Calculated properties

Compound	Space group	System	Theory	Remark	Result	measured
awaruite (Ni3Fe)	-	-	r²SCAN+rVV10	-	DOS within ~0.2 eV of E_F 0.584 states/eV per atom; mean Fermi velocity ⟨v_F⟩ 3.921 10⁵ m/s; spin polarization near the Fermi level -55.46 %; highest spin moment of any atom 3.200 μB	ordered moment 2.99 μB (Cu3Au type, for Fe, ordered state)
Mn3Fe3Co2Pd2	P4mm, #99	-	PET-OMat-S (machine-learned potential)	-	atomic volume 12.7 Å³/atom	-
rhombohedral Ba2BiTaO6	-	at a pressure of 4 GPa	EV93	-	optical transition energy (median) 7.012 eV	-
Cu2ZnSiSSe3	P1	-	rev-vdW-DF2+U	-	hole effective mass (harmonic mean over directions) 0.375 m₀	-
Pb2Be2S3Se	R3m	-	MACE-MPA-0+D3(BJ) (machine-learned potential)	doubtful: it relaxed to a cell whose proportions differ from the given one's by over 8%; without LO-TO splitting	ω_max(Γ) 500 1/cm	-
In2Si	Fm-3m, #225	-	DFT (PBEsol)	-	mean Fermi velocity ⟨v_F⟩ 9.189 10⁵ m/s; Hill shear modulus 4.36 GPa; E_Hill 12.72 GPa; C11 62.54 GPa; C12 45.30 GPa; C44 2.66 GPa	-
BaNiO3	P63mc, #186	under biaxial strain of +2% in the (10-10) plane	PET-OMat-S (machine-learned potential)	-	atomic volume 14.0 Å³/atom	unstrained BaNiO3 (P63mc): volume 13.20 Å³/atom (diffraction)
Ba2GeTe3	P-3m1, #164	fixed Ba2SnTe3 cell	PET-OMat-S (machine-learned potential)	-	bulk modulus 25 GPa	-
TaNb2Mo8	C2/m, #12	under biaxial strain of +1% in the (001) plane	DFT (r2SCAN)	-	lattice constant a 13.29 angstrom; b-axis lattice constant 4.546 angstrom; c lattice constant 6.920 angstrom; theoretical density 10.47 g/cm^3; mean nearest-neighbor separation 2.714 angstrom; minimum first-shell distance around Nb 2.750 angstrom	-
C5H4N2O3S2	P-1, #2	at a pressure of 1 GPa	r²SCAN+D3(BJ)	-	calculated band gap 2.23 eV	-
CrSCl	P3m1	at 4 GPa	HSE06+BSE	-	E_b (lowest direct exciton) 0.859 eV; lowest dipole-allowed exciton energy 2.668 eV	-
Ti2SiAsTe2	P-4m2, #115	-	r²SCAN+D3(BJ)	-	lattice constant a 3.585 angstrom; c lattice constant 9.655 angstrom; theoretical density 6.074 g/cm^3; mean nearest-neighbor separation 2.680 angstrom	-
Y4Ag2ZnGa	R-3m	+2.25% shear strain between [1-100] and [11-20]	DFT (r2SCAN)	-	mean nearest-neighbor separation 3.078 angstrom; minimum first-shell distance around Zn 3.092 angstrom; largest Zn–ligand distance in the first coordination shell 3.148 angstrom	-
SrNiMnGe2	I-4m2	on the lattice of SrPdMnGe2	SCAN	-	calculated band gap 0.00 eV	-
NaCP	Cm, #8	at a pressure of 0.5 GPa	HISS	-	calculated band gap 3.27 eV	-
Bi2Se3	R-3m, #166	at a pressure of 2 GPa	DFT (PBEsol)	-	DOS within ~0.2 eV of E_F 0.257 states/eV per atom	-
AlGa2NAs2	Imm2	-	hybrid DFT (HSE06)	-	calculated direct band gap 0.364 eV	-
SrPbO2	P-3m1, #164	fixed BaSrO2 cell	DSH	-	calculated direct band gap 2.346 eV	-
CsYCdCl6	P312	on the lattice of CsScCdCl6	DFT (PBEsol)	-	electron effective mass m* 0.72 m₀	-
Na2TeCl4Br2	I4/mmm, #139	-	vdW-DF-cx	-	enthalpy of formation -1.19 eV per atom	-
stannite Cu2ZnGeSe4	I-42m	+1.5% biaxial strain in the (110) plane	hybrid DFT (HSE06)	-	calculated direct band gap 0.770 eV; ΔE vs. the undeformed cell 3.708 meV/atom; mean in-plane normal stress in the tension-positive convention 1.788 GPa	unstrained Cu2ZnGeSe4 (I-4): band gap 1.38 eV (powder, diffuse reflectance)
NbIr2Ru	Cmcm	-	DFT (r2SCAN)	-	DOS within ~0.2 eV of E_F 0.641 states/eV per atom	-
CrRh2Pb	I4/mmm, #139	-	DFT (PBEsol)	-	atomic volume 15.4 Å³/atom	-
Al3LuSc2O9	P3m1, #156	-	HLE17	-	electron effective mass m* 0.90 m₀	-
KTlGe2H6	Pm, #6	-	PET-OMat-S (machine-learned potential)	-	atomic volume 18.2 Å³/atom	-
LiBa4Bi3O12	Im-3m, #229	+2% uniaxial deformation along [111]	B3PW91	-	calculated band gap 2.31 eV	-
ordered Cd0.75Zn0.25S0.75Te0.25	P3m1, #156	-	hybrid DFT (HSE06)	-	enthalpy of formation -0.68 eV per atom	-
AgRuNi2C	P4/mmm	on the lattice of MgRuNi2C	WC	-	DOS within ~0.2 eV of E_F 1.064 states/eV per atom; highest spin moment of any atom 0.000 μB	-
TiNb5Al2	P-4m2, #115	-	vdW-DF2	-	enthalpy of formation -0.19 eV per atom	-
Pu3Sn	P4mm	-	HSE12s	-	calculated band gap 0.00 eV	-
V6SnSb	Pm-3, #200	-	DFT (PBEsol)	-	enthalpy of formation -0.19 eV per atom	-
ilmenite-type CuVO3	R-3, #148	+3% uniaxial deformation along [0001]	DFT (r2SCAN)	-	average transverse strain -0.652 %	-